Computed values

Cd4ZnGa (space group P4/mmm) | DFT-HSE06 | volume per atom 21 Å³/atom
SnGe (space group R-3m) | GFN1-xTB (tight binding) | volume per atom 29 Å³/atom
V4CrNi (space group P4/mmm) | DFT-r2SCAN | volume per atom 12 Å³/atom
Ti4Zr4BiSb3 (space group Amm2) | SOGGA | volume per atom 20 Å³/atom
TiS (space group I41md) | DFT-HSE06 | volume per atom 14 Å³/atom; vs expt.: TiS (R-3m): volume = 14.86 Å³/atom (diffraction)
CaO (space group P63/mmc) | DFT-PBEsol | volume per atom 13 Å³/atom; vs expt.: CaO (Fm-3m): volume = 13.92 Å³/atom (298 K, diffraction)
Sn2TeSe2S4 (space group C2) | DFT (LDA) | volume per atom 23 Å³/atom
ZnCu7 (space group Fm-3m) | PET-OMat-S (machine-learned potential) | volume per atom 12 Å³/atom
Ni5GeSn (space group P4/mmm) | DFT-r2SCAN | volume per atom 13 Å³/atom
Cd3SeTe2 (space group I-4m2) | DFT (LDA) | volume per atom 31 Å³/atom
Au4AgSn3 (space group Pmm2), -2% [001] uniaxial strain | DFT-HSE06 | volume per atom 22 Å³/atom
Ga2AlNP2 (space group P3m1) | DFT-PBEsol | volume per atom 17 Å³/atom
Zr3VC4 (space group Cmmm) | BLYP | volume per atom 12 Å³/atom
AlLa (space group Pm-3m) | HSE03 | volume per atom 28 Å³/atom
CsIO3 (space group R3m) | vdW-DF2 | volume per atom 22 Å³/atom; vs expt.: volume = 20.37 Å³/atom (296 K, diffraction)
In2GaAlP4 (space group Cm) | r2SCAN+D4 | volume per atom 23 Å³/atom